Y3Ag3Si2Ge [P-62m] by r2SCAN → mean atomic volume 20.3 A^3/atom
RbBC4N4 [I41/a, tetragonal], neutral C-on-B antisite defect (C_B), 40-atom simulation cell by Hartree-Fock → theoretical largest energy gap near the Fermi level 7.088 eV, theoretical ε(lowest unoccupied) − ε(highest occupied) 6.894 eV
CaMg5Cu2 [Immm, orthorhombic] by r²SCAN+rVV10 → theoretical E_gap 0.00 eV
Pd8AuSn2 [Immm, orthorhombic], neutral Pd vacancy (V_Pd) (next to 2 Au, 8 Pd and 2 Sn), 33-atom simulation cell by PBEsol+DMFT → maximum long-time d-shell magnetic moment in the paramagnetic phase 0.022 μB, highest instantaneous on-site magnetic moment of the d electrons 0.672 μB
BaSi2 [P6/mmm, hexagonal], neutral Zn interstitial (Zn_i), 36-atom simulation cell by HSE06 → DOS within ~0.4 eV of EF 0.430 states/eV per atom
In5N2As2Sb [Cm], (010) surface, 8.0 Å film by SOGGA → EA 4.15 eV
ZrRh3Ge2 [P63/mmc, hexagonal], (10-10) slab, d_slab = 7.3 Å by r²SCAN+SOC → workfunction 4.69 eV
VRh4Pt4 [I4/mmm, tetragonal], (110) slab, d_slab = 17.3 Å by r²SCAN+SOC → DOS within ~0.2 eV of EF 0.866 states/eV per atom
CoPt2Cu [I4/mmm, tetragonal] by r2SCAN → DOS within ~0.2 eV of EF 0.907 states/eV per atom, average band velocity magnitude at EF 3.695 10⁵ m/s, DOS spin polarization near EF -62.35 %, largest on-site spin moment 2.180 μB
Hf2NiAl3 [P63/mmc, hexagonal] by SCAN+rVV10 → DOS within ~0.4 eV of EF 0.793 states/eV per atom
BaSc2HfO6 [Pmc21, orthorhombic] by r2SCAN → formation enthalpy -3.58 eV per atom
IrPt4Ni7 [P-3m1] by MACE-MPA-0 (machine-learned potential) → formation enthalpy -0.01 eV per atom
Y2CuGa [P4/mmm, tetragonal] by PBEsol → Debye temperature from elastic constants 300.0 K
CsRu2As2 [I4/mmm], (101) surface, 15.5 Å film by WC (remark: doubtful: it includes the strain energy of another functional's geometry) → surface energy σ 1.14 J m-2
Pt6Cu5Al [Cmmm, orthorhombic] by r2SCAN → mean atomic volume 13.5 A^3/atom
Mg3Pd [P63/mmc], (11-20) surface, 6.9 Å film by LDA (remark: doubtful: it includes the strain energy of another functional's geometry) → surface energy σ 1.01 J m-2
ZnSiO3 [Ibam], V substituting for Zn, 1 in 8 by HSE06 (remark: doubtful) → theoretical largest energy gap near the Fermi level 3.007 eV
ilmenite-type MgSiO3, Pd on the Si site (Pd_Si), 1/14 substitution by HSE06 → lattice constant a 4.754 Å, c-axis length 13.58 Å, average bond length at the dopant site (6 nearest neighbors) 1.954 Å, relative change in volume per atom 1.407 %
Cd3Hg3S4Te2 [P3m1, trigonal], neutral Hg vacancy (V_Hg) (site 3 of 3), relative to the pure elements, supercell of 48 atoms by r2SCAN → energy of formation 0.97 eV
Ni2AuIn [Fm-3m, cubic] by r2SCAN → reflectance (589 nm) 46.98 %, refractive index at 589 nm 2.178, optical extinction coefficient at a wavelength of 589 nm 2.517, optical extinction coefficient at a wavelength of 193 nm 2.026
Ni6SnSe2 [Cm] by HISS → DOS within ~0.4 eV of EF 0.365 states/eV per atom
Cs2NaBiCl6 [Fm-3m, cubic], neutral Bi self-interstitial (Bi_i), 30-atom simulation cell by r²SCANh → theoretical largest energy gap near the Fermi level 2.475 eV, theoretical ε(lowest unoccupied) − ε(highest occupied) 0.000 eV; vs experimental value: undoped Cs2NaBiCl6 (Fm-3m): optical gap = 3.1 eV (powder, diffuse reflectance)
PtO2 [Pa-3], (001) surface, 7.4 Å film by PBEsol → workfunction 6.47 eV
Cs3CoCl5 [I4/mcm, tetragonal] by N12 → largest on-site spin moment 2.375 μB; vs experimental value: ordered moment = 3.2 μB (tetragonal, for Co, neutron diffraction)